Within TPSS, Pb3As4 [P-43m] is found to have an atomic volume of 30.3 A^3/atom.
TiW3N4 [Pm] was studied in PBEsol, where its formation energy per atom equals -0.57 eV atom⁻¹.
Sn7Se5Te2 [R-3m] (sheared by +2.25% between the [11-20] and [0001] axes) was studied in r2SCAN, where its E_strain equals 2.103 meV per atom and its stress in shear equals 1.046 GPa.
Al3GaIn2Sb6 [C222] was studied in r2SCAN, where its harmonic average of the effective mass of holes over crystal directions equals 0.132 m₀.
Within r²SCAN+D3(BJ), ReVS3Te [P3m1] (with the lattice vectors of MoReS3Te) (remark: without LO-TO splitting) is found to have a maximum zone-center phonon frequency (no LO-TO splitting) of 448 cm^-1.
dhcp Pd (+1.6% axial strain along [11-20] at fixed cross-section) was studied in HSE06, where its softest optical mode frequency at q = 0 (negative if unstable) equals 38.63 cm^-1.
Within MACE-MPA-0 (machine-learned potential), MgBeZn2Te4 [R3m] (-2.4% biaxial strain in the (10-10) plane) is found to have an E_strain of 9.103 meV per atom and an average in-plane stress (σ_xx + σ_yy)/2 (tensile > 0) of -2.106 GPa.
Within GW (G₀W₀@HSE06), ZnNa2Cl4 [Cmmm] is found to have a calculated E_gap of 7.37 eV.
Within HSE06, Ag2Ca3Ge [P4/mmm] is found to have an atomic volume of 25.3 A^3/atom.
Within N12-SX, TaCu3 [P4/mmm] is found to have a calculated E_gap of 0.00 eV.
NiHf4Si [I422] was studied in MACE-MPA-0 (machine-learned potential) (remark: without LO-TO splitting), where its maximum zone-center phonon frequency (no LO-TO splitting) equals 264 cm^-1.
CsSbCl6 [R-3] was studied in HSE06, where its calculated E_gap equals 3.33 eV.
NiPt2Ta [I-4m2] was studied in LDA, where its average DOS within approximately ±0.2 eV of the Fermi level equals 0.389 states/eV per atom and its mean Fermi velocity ⟨v_F⟩ equals 4.777 10⁵ m/s.
Within HSE06, GaN [R3m] ((0001)-plane biaxial strain: -1.6%) is found to have a calculated minimum direct band gap of 3.184 eV. Measurements on unstrained GaN (wurtzite, P63mc) find a band gap of 3.39 eV (298 K).
Within r2SCAN, CoGaGe [F-43m] is found to have a unit-cell edge length a of 5.586 angstrom, a calculated density of 7.671 g/cm3 and an average nearest-neighbour interatomic distance of 2.419 angstrom.
Within PET-MAD-S 1.6 (machine-learned potential), In4P3As [Amm2] is found to have an atomic volume of 26.4 A^3/atom.
Within LDA, Ga2FeTe4 [P-42m] (remark: not the ground state) is found to have a magnetic moment per atom of 0.56 Bohr magnetons per atom.
B2 PdMn [Pm-3m] ((001)-plane biaxial strain: +2.4%) was studied in TM (remark: not the ground state), where its magnetic moment per atom equals 2.23 Bohr magnetons per atom.
Zn2Hg2CdSe5 [I-4m2] was studied in PET-OMat-S (machine-learned potential), where its B_0 equals 47 GPa.
Within HSE06, BaSeBr [Immm] (uniaxial strain ε = -4.5% along [010]) is found to have a calculated E_gap of 2.35 eV.
PdCaTe [F-43m] was studied in MS1, where its formation energy per atom equals -1.09 eV atom⁻¹.
Within r2SCAN, MoWSiGe3 [Amm2] is found to have an average DOS within approximately ±0.2 eV of the Fermi level of 0.130 states/eV per atom, an unscreened plasma energy averaged over polarisation directions of 2.329 eV and a ρ × λ (directional average) of 54.49 10⁻¹⁶ Ω m².
Ca4PBiBr2 [P2/m] was studied in PBEsol (remark: doubtful: two programs disagree under PBEsol), where its mean clamped-ion dielectric constant equals 7.101 and its orientationally averaged refractive index in the long-wavelength limit equals 2.665.
Within TM, PbBaF6 [R-3m] is found to have an atomic volume of 15.6 A^3/atom. In the lab, it shows a volume of 15.08 Å³/atom (diffraction).
Within HSE06, Er3Sb2Te [P-3m1] (with the lattice vectors of Y3Sb2Te) (remark: doubtful: the cell isn't fully relaxed) is found to have an average DOS within approximately ±0.2 eV of the Fermi level of 0.738 states/eV per atom, a spin polarisation in the vicinity of the Fermi level of -82.56 % and a largest local magnetic moment (spin contribution) of 3.013 Bohr magnetons.
Pt2Sc3Mg3 [P-62m] was studied in PBEsol, where its B_0 equals 84 GPa.
Mo3Ta2N5 [P-6m2] was studied in optPBE-vdW, where its calculated E_gap equals 0.00 eV.
Zn3CdSSe2Te [P1] was studied in PBEsol, where its calculated E_gap equals 0.95 eV.
Ag2B [P63/mmc] was studied in PBEsol, where its average DOS within approximately ±0.2 eV of the Fermi level equals 0.344 states/eV per atom, its Hill shear modulus equals 38.48 GPa, its E_VRH equals 105.0 GPa, its elastic stiffness constant C11 equals 157.2 GPa, its elastic stiffness constant C12 equals 95.32 GPa and its elastic stiffness constant C13 equals 120.4 GPa.
Within PET-OMAD-S (machine-learned potential), BaMgCu2V2O8 [P-3] is found to have a softest optical mode frequency at q = 0 (negative if unstable) of 78.58 cm^-1.
Within r2SCAN, CaSr3SO3 [Pm-3m] is found to have an electron band mass of 0.49 m₀.
Ti2CaSrO6 [Imm2] was studied in mBEEF, where its atomic volume equals 11.7 A^3/atom.